PBE run on FeNi3 [R-3m], uniaxial strain ∥ [0001]: -3.6%, transverse dimensions constant finished: net magnetic moment = 1.05 μB/atom; vs experimental value: unstrained FeNi3 (Cu3Au type, Pm-3m): saturation moment per atom 1.2 μB (ordered, approximate)
PBEsol run on EuO2SV [P4/mmm] finished: net magnetic moment = 1.45 μB/atom
r2SCAN run on AlO3V [Pm-3m] finished: net magnetic moment = 0.40 μB/atom
LDA run on Ni4O8PbTi [F-43m] (remark: not the ground state) finished: net magnetic moment = 0.53 μB/atom
r2SCAN run on MoCo2Al [Fm-3m], +3% uniaxial strain along [001] finished: net magnetic moment = 0.74 μB/atom
PBE run on Mn12P7Sc2 [P-6] finished: net magnetic moment = 0.90 μB/atom
PBEsol run on yttrium orthochromite (YCrO3) [Pnma], ε_biax = +2% in the (100) plane (remark: not the ground state) finished: net magnetic moment = 0.60 μB/atom
LDA run on chromium ditelluride (CrTe2), 2D form, uniaxial Δa/a_0 = +1.6% at fixed transverse dimensions, with a the shortest lattice vector finished: net magnetic moment = 0.79 μB/atom
LDA run on FeS4Sb [Cmmm] finished: net magnetic moment = 0.00 μB/atom
PBE+U run on Co6LaNaO8 [Pm-3] finished: net magnetic moment = 0.00 μB/atom
LDA run on NiO [Fm-3m], +1.6% biaxial strain in the (110) plane, other dimensions held (remark: not the ground state) finished: net magnetic moment = 0.00 μB/atom
AM05 run on O3TiY [P3m1] finished: net magnetic moment = 0.19 μB/atom; vs experimental value: O3TiY (orthorhombic GdFeO3-type perovskite, Pnma): saturation moment per atom 0.168 μB (single crystal, 5 K, SQUID magnetometry)